DFT (PBE) predicts that the (010) surface of TaGeSi (Fdd2) (6.5 Å film) has a calculated band gap of 0.00 eV. In the lab, bulk TaGeSi (phase not stated) shows a band gap of 0 eV (metallic, no gap). HSE06 hybrid DFT predicts that CsRbClI (R3m) has a calculated band gap of 4.82 eV. HSE06@PBE predicts that ordered Hf0.5Zr0.5O2 (Cmmm, no. 65) has a calculated band gap of 5.54 eV. DFT (PBE) predicts that Ru2PtNi (110) (P4mm, no. 99) (slab thickness = 7.6 Å) has a calculated band gap of 0.00 eV. PW91 gives the (10-11) surface of AgAl (R-3m) (5.1 Å film) a calculated band gap of 0.00 eV. DFT-LDA predicts that Sc4InAl2N7 (Cm, no. 8) has a calculated band gap of 0.89 eV. r2SCAN meta-GGA predicts that Y3GaO6 (R3) has a calculated band gap of 4.95 eV. Experiment gives Y3GaO6 (Cmc21) a band gap of 5.49 eV (powder, UV-visible absorption). LDA (VWN) predicts that a (001) film of TiAu2 (about 13 Å thick, with Ag for the outermost Au) has a calculated band gap of 0.00 eV. DFT-LDA gives a (11-20) film of ZnSe (about 8 Å thick, with Te for the outermost Se) a calculated band gap of 2.25 eV. PBE+D3(BJ) gives a freestanding sheet of In6Te3Se2S (Cm, no. 8) (1-layer) a calculated band gap of 1.08 eV. MS2 predicts that a freestanding sheet of TiMoTe4 has a calculated band gap of 0.00 eV. HSEsol predicts that ordered Sn0.5Si0.5O2 (Cmmm, no. 65) has a calculated band gap of 3.95 eV. DFT (PBEsol) gives YScTa2O8 (P2, no. 3) a calculated band gap of 4.17 eV. PBE+D3(BJ) gives CaCdAsBr (11-20) (P-6m2, no. 187) (slab thickness = 9.6 Å) a calculated band gap of 1.48 eV. r2SCAN+SOC gives beta-La a calculated band gap of 0.00 eV. Experimentally, La (Fm-3m) has a band gap of 0 eV (fcc, a metal, no gap). HSE06 hybrid DFT gives TiSiO4 (100) (Cmmm, no. 65) (slab thickness = 15.6 Å) a calculated band gap of 2.47 eV.